First-principles data

Li3Pd2 (R-3m) by r²SCAN → phonon-limited resistivity along the most conductive direction at room temperature 2.50 μΩ cm, electrical resistivity anisotropy ratio (max/min) 6.62, ρph(77 K) from Ziman's formula with r2SCAN 0.46 μΩ cm, phonon-limited (1/ρ)(dρ/dT) at room temperature from r2SCAN 0.391 % per K, τ_Drude (300 K, r2SCAN) 38.2 fs, Drude plasma frequency calculated with r2SCAN 6.07 eV
Pb₃SnSe₃I₂ (R3m) by r2SCAN+rVV10 → effective hole mass mh* along the direction of largest mass 0.53 m₀, splitting between the top two valence bands at the VBM 0.73 eV, smallest splitting between the lowest and next conduction bands near the conduction band minimum 0.70 eV, smallest separation ΔE_min to the next band for near-edge hole states 0.52 eV, average in-plane mh* 0.20 m₀
CoSn-type PtTl by r2SCAN+rVV10 → cell volume per atom 21.5 A^3/atom
Cs₃H₂(SH) (Pmm2) by HSE → theoretical smallest direct gap 3.94 eV
stannous tungstate (P2₁/c) by an independent-particle absorption spectrum (r2SCAN+rVV10, shifted to HSE06's gap) → Δn at 589 nm 0.089, index of refraction at 589 nm 2.29, theoretical blueshift of the optical absorption onset from the electronic band gap 0.06 eV
sodium beta-alumina (NaAl₁₁O₁₇) by HSE → theoretical smallest direct gap 6.47 eV, crystal density 3.22 g/cm3, formation energy with respect to competing phases 5 meV per atom; vs lab value: band gap 6.0 eV (β-alumina), density 3.24 g/cm³ (β-alumina, composition Na2O·(8-11)Al2O3)
Sr2MnO4 (I4/mmm) by r2SCAN+U → E_f -2.74 eV atom⁻¹
LaB2C4 (Pmma) by GGA-PBEsol → PBEsol orientation-averaged coefficient of linear thermal expansion α at room temperature in the full quasiharmonic approximation 4.6 ppm/°C, PBEsol percentage of the other modes' thermal expansion cancelled at room temperature by phonons that stiffen on expansion 0.0 %
RhSn (P-62m) by GGA-PBEsol → intrinsic resistivity at 300 K 6.2 μΩ cm
ScVO₂(SeO₃)₂ (P2₁/c) by HSE → theoretical energy band gap 4.12 eV
TlVO₂(TeO₃) (Cc) by r2SCAN, static, by perturbation theory → zero-frequency second-order non-linear optical coefficient d of the powder 5.55 pm/V, static SHG d_max (parallel polarizations) 11.15 pm/V
NaTaS3 (Pnma) by r²SCAN → optical dielectric constant calculated with r2SCAN 18.97
BaCu₂S₂ (Pnma) by r²SCAN → E_f -1.12 eV atom⁻¹
Mg₂Ti₃CoBi₃ (P6₃/mcm) by r2SCAN+rVV10 → highest magnetic moment on any atom 1.07 Bohr magnetons, saturation magnetization 0.06 T, absolute DOS spin polarization at EF 23 %, magnetic energy difference ΔE = E_other − EFM (lowest-energy other order) 17 meV per magnetic atom
Mg₂RuH₆ (Fm3̄m) by r2SCAN+rVV10 → crystal density 3.62 g/cm3, formation energy with respect to competing phases -103 meV per atom, E_coh 3.11 eV atom⁻¹
α-bismuth trioxide (P2₁/c) by r2SCAN+rVV10 → cell volume per atom 16.3 A^3/atom; vs lab value: volume 16.47 Å³/atom (diffraction)
La₃MgS₄ (Pm3̄m) by r2SCAN+rVV10 → theoretical energy band gap 0.00 eV
Bi₄HgS₂I₂ (C2/m) by r2SCAN+D4 → conduction-band density of states effective mass 0.37 m₀, smallest splitting between the lowest and next conduction bands near the conduction band minimum 0.20 eV, effective electron mass mn* in the direction of lowest mass 0.16 m₀, heaviest principal electron mass 0.99 m₀, splitting between the lowest and next conduction bands at the conduction band minimum 0.39 eV, density of states effective mass of holes mdh 3.76 m₀
LiSeH (P4₁) by G0W0 from r2SCAN (with r2SCAN's spin-orbit coupling added) → theoretical G0W0+SOC direct band gap 5.22 eV, theoretical ΔEg (direct minus fundamental, SOC-corrected G0W0) 0.00 eV
zinc carbodiimide (R3m) by r²SCAN → theoretical energy band gap 3.03 eV; vs lab value: ZnCN2 (I-42d): band gap 4.32 eV (indirect gap)
HgCdS₂ (Ibam), gap: HSE06, wavelength: 589, thickness: 500 by an independent-particle absorption spectrum (r2SCAN+rVV10, shifted to HSE06's gap) → theoretical blueshift of the optical absorption onset from the electronic band gap 0.29 eV, polarization anisotropy of the absorption onset 0.26 eV, abs. coeff. (589 nm) 0.00 per μm, photovoltaic efficiency limit for an absorber thickness of 500 nm 2.8 %, index of refraction at 589 nm 2.68, Δn at 589 nm 0.514
calcite-type indium orthoborate (R3̄c) by r2SCAN+rVV10 → total magnetic moment per atom 0.00 μ_B/atom
NaGa₂ (Imma) by r²SCAN → E_f -0.20 eV atom⁻¹
InSbBr6 (C2) by vdW-DF-cx → cell volume per atom 32.8 A^3/atom